| compound | symmetry | system | experiment | method | remark | result |
|---|---|---|---|---|---|---|
| orthorhombic NbHfSi2 | No. 59 | - | - | DFT (PBE) | - | calculated Eg 0.00 eV |
| hexagonal Co3Rh | No. 187 | - | - | DFT (PBEsol) | - | mean atomic volume 11.4 Å³ per atom |
| LiNbO3-type InFeO3 | R3c | - | InFeO3 (P63/mmc): volume 11.67 Å³/atom (296 K, diffraction) | DFT (PBEsol) | not the ground state; doubtful | mean atomic volume 10.7 Å³ per atom |
| tetragonal AlGaB2As4 | No. 111 | - | - | WC | without LO-TO splitting | highest optical phonon frequency at Γ 605 cm-1 |
| orthorhombic tantala (Ta2O5) | No. 65 | uniaxially strained by -1.5% along [001] | unstrained Ta2O5 (Amm2): band gap 4.0 eV (powder, diffuse reflectance) | DFT (LDA) | - | calculated min. direct gap 2.688 eV |
| tetragonal Sc2AsPO8 | No. 119 | - | - | DFT (PBE) | - | ΔEf -2.52 eV atom⁻¹ |
| cubic RbPbBr3 | Pm-3m | at 4 GPa | - | DFT (PBE) | - | cell length a 5.692 Å; ρ 4.794 g/cc; average nearest-neighbor distance 3.082 Å; min. Rb–1NN distance 4.025 Å; longest center-to-vertex distance in the Rb coordination polyhedron 4.025 Å; volumetric strain -13.95 % |
| C-type yttria | - | -1% isotropic strain within the (001) plane | unstrained Y2O3 (Ia-3): volume 14.87 Å³/atom (diffraction) | PET-OMAD-S (machine-learned potential) | - | mean atomic volume 14.5 Å³ per atom |